First-principles data

With HSE06@PBE, we obtain for WMoSSe₃ (space group P3m1) (under biaxial strain of +3% in the (0001) plane) a calculated minimum vertical band gap of 1.452 eV.
With DFT (r2SCAN), we obtain for In3Ga2AlN6 (space group P3m1) (+1% uniaxial strain along [0001]) a calculated minimum vertical band gap of 0.351 eV.
With PBE0@PBE, we obtain for Sr₂HfZrO₆ (space group P4/mmm) (under 4 GPa pressure) a calculated minimum vertical band gap of 6.409 eV.
As measured, unstrained Se (P3221) has a smallest direct gap of 1.95 eV (at an unstated temperature). Calculations on Se (space group P3121) (+1% biaxial strain in the (0001) plane) with hybrid DFT (HSE06) yield a calculated minimum vertical band gap of 1.302 eV.
With PBEsol0, we obtain for ScAlO3 (space group R-3c) (at 20 GPa) a calculated minimum vertical band gap of 6.683 eV.
Calculations on La₂YAl₃O₉ (space group Cmmm) (under biaxial strain of +2.4% in the (001) plane) with HSE06@PBE yield a calculated minimum vertical band gap of 4.942 eV.
Experiment gives RuGe (P213) a band gap of 0.15 eV (B20 cubic, ceramic, electrical resistivity). With HSE06@PBE, we obtain for B20 RuGe (space group P2₁3) (remark: doubtful: the step to a band edge, which was taken from another method's bands, may not hold here) a calculated minimum vertical band gap of 0.343 eV.
Experiment gives unstrained ZnSe (zincblende, F-43m) a band gap of 2.7 eV (298 K). With PBE0@PBE, we obtain for 4H-ZnSe ((0001) biaxial strain, ε_∥ = +3.6%, ε_⊥ = 0) a calculated minimum vertical band gap of 2.743 eV.
Calculations on HfZrO4 (space group P-4m2) (-2% uniaxial strain along [001]) with DFT-PBEsol yield a calculated minimum vertical band gap of 4.074 eV.
With HSE06@PBE, we obtain for RbAuSe (space group Cmcm) (under biaxial strain of +1.6% in the (100) plane) a calculated minimum vertical band gap of 2.811 eV.
Calculations on CuPt-ordered GaAlAs₂ with DFT-PBE yield a calculated minimum vertical band gap of 0.632 eV.
Calculations on ScSi2TaO8 (space group I-4m2) (-0.75% biaxial strain in the (110) plane) with r2SCANh yield a calculated minimum vertical band gap of 5.378 eV.
Measurements on GaP (F-43m) find a smallest direct gap of 2.78 eV (E0 end point of the alloy series). With DFT-PBEsol, we obtain for GaP a calculated minimum vertical band gap of 1.813 eV.
With HSE06@PBE, we obtain for CdZn₅S₄Se₂ (space group P3m1) (ε_[11̄00] = -0.8%, uniaxial) a calculated minimum vertical band gap of 2.241 eV.
Calculations on Zn₂SnGeN₄ (space group Pc) (ε_[001] = +0.75%, uniaxial) with DFT-PBE yield a calculated minimum vertical band gap of 0.700 eV.
With hybrid DFT (HSE06), we obtain for SnZrO₃ (space group Pm3̄m) a calculated minimum vertical band gap of 2.683 eV.
As measured, CuGaO2 (Pna21) has an optical gap of 1.47 eV (at an unstated temperature, by diffuse reflectance, on a powder). Calculations on 2H-CuGaO₂ (space group P6₃/mmc) with GW (G0W0@PBE) yield a calculated minimum vertical band gap of 2.930 eV.
Calculations on SnSi₉ (space group I4̄m2) (+1% uniaxial deformation along [001], cell otherwise fixed) with PBE0 yield a calculated minimum vertical band gap of 1.548 eV.
With mBJ, we obtain for Si₂N₂O (space group Cmc2₁) a calculated minimum vertical band gap of 6.779 eV.
With RPBE, we obtain for ZrS₂ (space group Pca2₁) (ε_[100] = +1.5%, uniaxial) a calculated minimum vertical band gap of 1.177 eV.
Calculations on Ge₈S₂Se₅Te (space group Pm) (+2% uniaxial deformation along [100], cell otherwise fixed) with DFT (r2SCAN) yield a calculated minimum vertical band gap of 1.005 eV.
With HSE06@PBE, we obtain for Zn₆SeSTe₄ (space group C222) a calculated minimum vertical band gap of 1.897 eV.
Calculations on half-Heusler YNiBi with DFT-PBEsol yield a calculated minimum vertical band gap of 0.772 eV.
Calculations on ZrTi3O8 (space group P-4m2) (-3.6% biaxial strain in the (110) plane, other dimensions held) with hybrid DFT (HSE06) yield a calculated minimum vertical band gap of 3.790 eV.
Calculations on Al₄N₃P (space group Pm) (under biaxial strain of +1% in the (001) plane) with HSE06@PBE yield a calculated minimum vertical band gap of 1.414 eV.
With B3LYP, we obtain for BaCaTi₂O₆ (space group P4/mmm) (ε_[110] = -1%, uniaxial) a calculated minimum vertical band gap of 3.818 eV.
With DFT-PBE, we obtain for YScGaN₃ (space group Pmmm) a calculated minimum vertical band gap of 0.888 eV.
Experimentally, unstrained InSb (F-43m) has a band gap of 0.16 eV. Calculations on InSb (under biaxial strain of +1% in the (111) plane) with hybrid DFT (HSE06) (remark: doubtful: the gap is so narrow that the bands may be crossed or inverted) yield a calculated minimum vertical band gap of 0.057 eV.
With vdW-DF-C09, we obtain for HfTiO₄ (space group Pmn2₁) (under 4 GPa pressure) a calculated minimum vertical band gap of 2.139 eV.
Calculations on In6GaAlN8 (space group P3m1) (+3% biaxial strain in the (0001) plane) with HSE06@PBE yield a calculated minimum vertical band gap of 1.237 eV.
Experimentally, unstrained ZnO (P63mc) has a band gap of 3.3 eV (298 K). Calculations on rock-salt ZnO (space group Fm-3m) (+0.8% biaxial strain in the (001) plane) with GW (G0W0@LDA) yield a calculated minimum vertical band gap of 3.713 eV.
In the lab, MgGeN2 (Pna21) shows a band gap of 4.28 eV (film, optical transmittance). Calculations on MgGeN₂ (space group P3m1) (+3% uniaxial deformation along [0001], cell otherwise fixed) with GW (G0W0@PBE) yield a calculated minimum vertical band gap of 1.185 eV.